Simulation summary

| crystal | symmetry | functional | volume [Å3/atom] | observed |
|---|---|---|---|---|
| rhombohedral Al$_2$GaInO$_6$ | R3, rhombohedral | DFT (r2SCAN) | 9.7 | - |
| Co2NiPt2CuAl6 | Pmm2 | DFT (PBEsol) | 12.7 | - |
| orthorhombic Ge$_2$N$_2$O | Cmc2$_1$, orthorhombic | SevenNet-0 (machine-learned potential) | 14.3 | volume = 13.68 Å³/atom (diffraction) |
| trigonal N$_2$TiW | P$\bar{3}$m1, trigonal | PET-OMat-S (machine-learned potential) | 10.0 | - |
| YAl4N5 | C2/m | PET-OMat-S (machine-learned potential) | 9.9 | - |
| monoclinic ordered Sb$_2$Se$_{1.5}$Te$_{1.5}$ | C2/m, monoclinic | DFT (PBE) | 31.9 | - |
| orthorhombic GeO$_4$Ti | Cmmm, orthorhombic | DFT (PBE) | 10.2 | - |
| Ti2Nb2CoRu3 | Fmmm | DFT (PBEsol) | 14.6 | - |
| tetragonal Al$_2$Ru | I4/mmm, tetragonal | DFT (PBEsol) | 13.7 | - |
| α-copper indium diselenide | - | DFT (PBEsol) | 24.1 | volume = 24.24 Å³/atom (diffraction) |
| orthorhombic CrHfN$_3$Ti | Imm2, orthorhombic | DFT (r2SCAN) | 10.2 | - |
| trigonal SSe$_2$Ta$_2$Te | P3m1, trigonal | PBE+D3(BJ) | 21.5 | - |
| monoclinic AlGaInP$_3$ | Cm, monoclinic | PET-MAD-S 1.6 (machine-learned potential) | 22.0 | - |
| cubic B$_4$PSb$_3$ | P$\bar{4}$3m, cubic | PBE+D3(BJ) | 15.9 | - |
| monoclinic ordered Zr$_{0.5}$Ti$_{0.5}$O$_2$ | C2/m, monoclinic | DFT (PBE) | 13.3 | - |
| Co2IrNiSi4 | Pm | DFT (PBEsol) | 12.1 | - |